First-principles data

CuBS2 (I-42d), +2.4% biaxial strain in the (001) plane | PBEsol | total (electronic + ionic) dielectric constant 9.7
C4GeSi3 (P3m1) | PBEsol | total (electronic + ionic) dielectric constant 10.7
InGaAlP3 (Cm), -4.5% uniaxial strain along [010] | PBE (remark: doubtful) | total (electronic + ionic) dielectric constant 12.5
cubic spinel cadmium indate | PBEsol (remark: doubtful) | total (electronic + ionic) dielectric constant 11.1
rock-salt lithium bromide (Fm-3m), +5.4% shear, axes [001] and [110] | PBEsol | total (electronic + ionic) dielectric constant 12.5; vs observed: unstrained LiBr (Fm-3m): static permittivity = 13.2 (single crystal, 293 K, at 1 kHz)
AlGa2N3 (Imm2), +0.5% (001) biaxial strain | PBEsol | total (electronic + ionic) dielectric constant 9.8
potassium azide (KN3) (P4/mmm), constrained to the RbN3 lattice | PBEsol | total (electronic + ionic) dielectric constant 10.8; vs observed: unstrained KN3 (I4/mcm): static permittivity = 6.9
AgF2Na (R-3m) | PBEsol | total (electronic + ionic) dielectric constant 9.4
β-lutetium borate | PBEsol | total (electronic + ionic) dielectric constant 12.7
double perovskite AlO6SbSr2, +2.25% [110] uniaxial strain, lateral dimensions fixed | PBE | total (electronic + ionic) dielectric constant 23.9
wurtzite AlN (P63mc), +3% uniaxial strain along [11-20], other dimensions held | PBEsol | total (electronic + ionic) dielectric constant 9.0; vs observed: unstrained AlN (P63mc): static permittivity = 8.8 (298 K)
cesium fluorosilicate (Cs2SiF6) (Fm-3m), uniaxial strain ε = -1% along [111] | PBEsol | total (electronic + ionic) dielectric constant 5.6
CaC2 (I4/mmm) | PBEsol | total (electronic + ionic) dielectric constant 10.0
YAuO2 (P63/mmc), +3% biaxial strain in the (0001) plane, other dimensions held | PBE | total (electronic + ionic) dielectric constant 14.3
tetragonal lanthanum oxychloride, +1.5% (100) biaxial strain | PBE | total (electronic + ionic) dielectric constant 19.2; vs observed: LaOCl (P4/nmm): static permittivity = 10.8 (nanostructure, along c)
AlGaP2 (P3m1), uniaxial strain ε = -0.75% along [11-20] | PBE | total (electronic + ionic) dielectric constant 11.5
Al2AsP (P-4m2), +5.4% shear, axes [100] and [001] | PBE (remark: doubtful) | total (electronic + ionic) dielectric constant 11.1
Cd2ClI3 (R-3m), +0.8% (0001) biaxial strain | PBE+D3(BJ) | total (electronic + ionic) dielectric constant 9.8
O3-NaO2Sc (R-3m) | PBEsol | total (electronic + ionic) dielectric constant 15.8
Mo2Se3Te (P3m1), +1.6% (0001) biaxial strain, out-of-plane dimension fixed | PBE+D3(BJ) (remark: doubtful) | total (electronic + ionic) dielectric constant 16.3
Cl6Cs4Zn (Im-3m) | PBEsol | total (electronic + ionic) dielectric constant 5.6
AlInN4Sc2 (P2/m) | PBE | total (electronic + ionic) dielectric constant 63.1
lithium nitrate (LiNO3) (R-3c), +1% [11-20] uniaxial strain, lateral dimensions fixed | PBEsol | total (electronic + ionic) dielectric constant 7.2
2H-CuO2Sc (P6_3/mmc), +0.8% (0001) biaxial strain | PBE | total (electronic + ionic) dielectric constant 14.6
Al2N3Sc (P3m1), +1% (0001) biaxial strain | PBEsol | total (electronic + ionic) dielectric constant 10.6
O6SnSr2Ti (P4mm) | PBE | total (electronic + ionic) dielectric constant 44.9
InN2Sc (C2/m) | PBEsol | total (electronic + ionic) dielectric constant 46.8
Mg5O7Zn2 (C2/m), +4.5% [010] uniaxial strain, lateral dimensions fixed | PBEsol | total (electronic + ionic) dielectric constant 19.8
ilmenite-type potassium metaantimonate | PBEsol | total (electronic + ionic) dielectric constant 7.5
α-quartz silicon dioxide (P3_221), -1.5% (0001) biaxial strain, out-of-plane dimension fixed | PBE | total (electronic + ionic) dielectric constant 4.6; vs observed: unstrained SiO2 (quartz, P3121): static permittivity = 4.5 (approximate)
lithium zinc thiophosphate (LiZnPS4) (I-4) | r2SCAN | total (electronic + ionic) dielectric constant 7.3
spinel sodium molybdate, uniaxial strain ε = +1% along [001] | PBEsol | total (electronic + ionic) dielectric constant 6.5; vs observed: unstrained Na2MoO4 (Fd-3m): static permittivity = 4.1 (ceramic, microwave, 13.394 GHz)